DFT results

Al3 Ga2 In1 Sb6 [P1, #1] by PET-OMAD-S (machine-learned potential) => Voigt–Reuss–Hill shear modulus 24.83 GPa, Young's modulus (Voigt–Reuss–Hill average) 63.70 GPa, maximum zone-centre phonon frequency ω_max of the modelled cell 306.5 cm⁻¹, ΔE_mix vs. Cc In2GaSb3 and Cc Al2GaSb3 2.412 meV/atom, Voigt-Reuss-Hill Poisson ratio ν_VRH 0.282, HV (empirical estimate) 3.750 GPa
Cu2CdSnO4 [C2/m] by DFT (PBEsol) => Voigt–Reuss–Hill shear modulus 32.23 GPa, Young's modulus (Voigt–Reuss–Hill average) 88.88 GPa
Zr2BC [R-3m] by PET-OMat-S (machine-learned potential) => Voigt–Reuss–Hill shear modulus 98.45 GPa, Young's modulus (Voigt–Reuss–Hill average) 249.9 GPa, C11 307.8 GPa, C12 123.5 GPa, C13 124.0 GPa, C33 269.6 GPa
Ag1 Au2 Pd3 [Amm2, #38] by PET-OMat-S (machine-learned potential) => Voigt–Reuss–Hill shear modulus 38.76 GPa, Young's modulus (Voigt–Reuss–Hill average) 106.6 GPa, maximum zone-centre phonon frequency ω_max of the modelled cell 182.2 cm⁻¹
ordered Sb2Se1.5Te1.5 [P-1, #2] by MACE-MPA-0+D3(BJ) (machine-learned potential) => Voigt–Reuss–Hill shear modulus 14.18 GPa, Young's modulus (Voigt–Reuss–Hill average) 37.00 GPa, Voigt-Reuss-Hill Poisson ratio ν_VRH 0.305
chalcopyrite silver indium selenide [I-42d, #122] by PET-OMAD-S (machine-learned potential) => Voigt–Reuss–Hill shear modulus 13.65 GPa, Young's modulus (Voigt–Reuss–Hill average) 37.59 GPa, C11 62.36 GPa, C12 46.51 GPa, C13 45.50 GPa, C33 60.33 GPa
HfScZr2Cu4Si8 [I4mm] by PET-MAD-S 1.6 (machine-learned potential) => Voigt–Reuss–Hill shear modulus 84.70 GPa, Young's modulus (Voigt–Reuss–Hill average) 205.8 GPa, maximum zone-centre phonon frequency ω_max of the modelled cell 383.8 cm⁻¹, ΔE_mix vs. P4mm HfZrCu2Si4 and P4mm ScZrCu2Si4 1.848 meV/atom
Na1 O3 Pd2 [R-3m, #166] by MACE-MPA-0 (machine-learned potential) => Voigt–Reuss–Hill shear modulus 14.74 GPa, Young's modulus (Voigt–Reuss–Hill average) 40.23 GPa, C11 109.3 GPa, C12 48.01 GPa, C13 21.45 GPa, C33 67.66 GPa
ordered Al0.25In0.75P [P-43m, #215] by DFT (PBEsol) => Voigt–Reuss–Hill shear modulus 35.19 GPa, Young's modulus (Voigt–Reuss–Hill average) 90.87 GPa, ΔE_mix vs. F-43m AlP and F-43m InP 7.243 meV/atom, Voigt-Reuss-Hill Poisson ratio ν_VRH 0.291, HV (empirical estimate) 5.313 GPa, vL (polycrystal) 5.277 km/s
Al3 Ga2 N6 Sc1 [C2/m, #12] by PET-OMat-S (machine-learned potential) => Voigt–Reuss–Hill shear modulus 150.9 GPa, Young's modulus (Voigt–Reuss–Hill average) 368.1 GPa, maximum zone-centre phonon frequency ω_max of the modelled cell 690.7 cm⁻¹, ΔE_mix vs. R-3m ScAlN2 and R-3m GaAlN2 3.644 meV/atom
ordered Ga0.6Al0.4P0.2As0.8 [R3m, #160] by DFT-LDA => Voigt–Reuss–Hill shear modulus 46.27 GPa, Young's modulus (Voigt–Reuss–Hill average) 115.6 GPa, C11 147.2 GPa, C12 46.49 GPa
Co2 Fe5 [C2/m, #12] by MEAM (force field) => Voigt–Reuss–Hill shear modulus 81.63 GPa, Young's modulus (Voigt–Reuss–Hill average) 214.5 GPa, Voigt-Reuss-Hill Poisson ratio ν_VRH 0.314, vL (polycrystal) 6.073 km/s, isotropic aggregate VS 3.162 km/s, Debye temperature from elastic wave velocities 466.2 K
Ag3NbS4 [P-43m] by PET-MAD-S 1.6+D3(BJ) (machine-learned potential) => Voigt–Reuss–Hill shear modulus 13.49 GPa, Young's modulus (Voigt–Reuss–Hill average) 33.96 GPa, C11 55.58 GPa, C12 7.37 GPa, C44 8.96 GPa, maximum zone-centre phonon frequency ω_max of the modelled cell 385.7 cm⁻¹
copper indium diselenide [R3m, #160] by PET-MAD-S 1.6 (machine-learned potential) => Voigt–Reuss–Hill shear modulus 19.61 GPa, Young's modulus (Voigt–Reuss–Hill average) 52.59 GPa, C11 95.73 GPa, C12 45.40 GPa, C13 29.86 GPa, C33 94.95 GPa [observed: CuInSe2 (I-42d): shear modulus 21.81 GPa (polycrystal, 295 K, from pulse-echo speeds of sound); CuInSe2 (chalcopyrite, I-42d): Young's modulus 68.8 GPa (ultrasound)]
Al3GaAs4 [Pm-3m] by GFN1-xTB (tight binding) => Voigt–Reuss–Hill shear modulus 28.60 GPa, Young's modulus (Voigt–Reuss–Hill average) 77.17 GPa, ΔE_mix vs. Fm-3m AlAs and Fm-3m GaAs -9.241 meV/atom
PbCdTe2 [Pmn21] by PET-OMAD-S (machine-learned potential) (remark: doubtful: it relaxed to a cell whose proportions differ from the given one's by over 8%) => Voigt–Reuss–Hill shear modulus 15.47 GPa, Young's modulus (Voigt–Reuss–Hill average) 38.75 GPa